According to DFT-PBEsol, Ba$_2$SiS$_4$ [P2$_1$/m] has an atomic volume of 26 Å3/atom.
At the DFT (LDA) level, TiClI3 [P63mc] (at 1.5 GPa) shows an atomic volume of 33 Å3/atom.
According to PET-OMat-S (machine-learned potential), Li$_3$LaBi$_2$ [P$\bar{3}$m1] has an atomic volume of 25 Å3/atom. In the lab, it shows a volume of 24.06 Å³/atom (200 K, diffraction).
At the DFT-PBEsol level, Ba$_3$BPO$_3$ [P6$_3$/mmc] shows an atomic volume of 22 Å3/atom. In the lab, it shows a volume of 22.13 Å³/atom (diffraction).
At the SevenNet-l3i5 (machine-learned potential) level, BaYF$_5$ [P4/mmm] (-0.75% (001) biaxial strain) shows an atomic volume of 15 Å3/atom.
At the SG4 level, Hg$_7$S$_2$Se$_2$Te$_3$ [R3m] shows an atomic volume of 30 Å3/atom.
At the DFT-r2SCAN level, Zr$_3$Ti$_6$CN$_2$ [C2/m] shows an atomic volume of 15 Å3/atom.
At the r2SCAN-L level, Mo$_4$Si$_2$CN [P$\bar{3}$m1] shows an atomic volume of 13 Å3/atom.